First-principles data

α-chromium metal; DFT-r2SCAN; unit cell dimension a: 2.961 Å; vs observed: a = 2.885 Å (293 K, X-ray diffraction)
C15 ScAl2 [Fd-3m]; PBE+D3; unit cell dimension a: 7.488 Å; vs observed: a = 7.58 Å (powder XRD)
LiInS2 [Pna21]; vdW-DF3-opt2; unit cell dimension a: 6.912 Å; b: 8.036 Å; c lattice constant: 6.518 Å; vs observed: a = 6.887, b = 8.05, c = 6.474 Å (diffraction, on the paper's own axes)
demicheleite-(I) (bismuth sulfide iodide) [Pnma]; revPBE+D3; unit cell dimension a: 8.344 Å; b: 4.158 Å; c lattice constant: 9.970 Å; vs observed: a = 8.46, b = 4.14, c = 10.15 Å (diffraction, on the paper's own axes)
monoclinic strontium gallate [P2_1/c]; r2SCAN+rVV10; unit cell dimension a: 8.333 Å; b: 8.949 Å; c lattice constant: 10.654 Å; beta: 93.93 degrees
spinel FeV2O4; DFT-PBEsol; unit cell dimension a: 8.288 Å; vs observed: a = 8.439 Å (spinel)
Tl4CdI6 [P4/mnc]; DFT-PBE; unit cell dimension a: 9.486 Å; c lattice constant: 9.932 Å; vs observed: a = 9.222, c = 9.603 Å (Tl4HgBr6 type)
orthorhombic gadolinium monosilicide [Pnma]; BEEF-vdW; unit cell dimension a: 8.044 Å; b: 3.869 Å; c lattice constant: 5.774 Å; vs observed: a = 7.973, b = 3.858, c = 5.753 Å (diffraction, on the paper's own axes)
monoclinic calcium metavanadate [C2/m]; AM05 (remark: it relaxed far from the starting structure); unit cell dimension a: 10.774 Å; b: 3.619 Å; c lattice constant: 7.171 Å; beta: 100.40 degrees; vs observed: a = 10.049, b = 3.671, c = 7.033 Å (powder XRD, on the paper's own axes)
NaClO3 [P213]; optB88-vdW; unit cell dimension a: 6.546 Å; vs observed: a = 6.58 Å (G0_1 (NaClO3 type), diffraction)
monoclinic CaTe2O5 [P2_1/c]; r2SCAN0; unit cell dimension a: 9.426 Å; b: 5.718 Å; c lattice constant: 11.021 Å; beta: 114.68 degrees
hexagonal diiron phosphide; DFT-PBE; unit cell dimension a: 5.800 Å; c lattice constant: 3.430 Å; vs observed: a = 5.865, c = 3.456 Å (Fe2P type)
FeSi-type chromium monosilicide; r2SCAN+D3; unit cell dimension a: 4.592 Å; vs observed: a = 4.629 Å (B20 (FeSi type), X-ray diffraction)
2H-molybdenum diselenide; DFT-r2SCAN; unit cell dimension a: 3.323 Å; c lattice constant: 13.624 Å; vs observed: a = 3.29, c = 12.89 Å (2H)
orthorhombic vanadium(III) oxide chloride [Pmmn]; r2SCAN0; unit cell dimension a: 3.306 Å; b: 3.744 Å; c lattice constant: 8.238 Å; vs observed: a = 3.295 Å (powder X-ray Rietveld refinement, on the paper's own axes)
Ru2VSi [Fm-3m]; rVV10; unit cell dimension a: 5.970 Å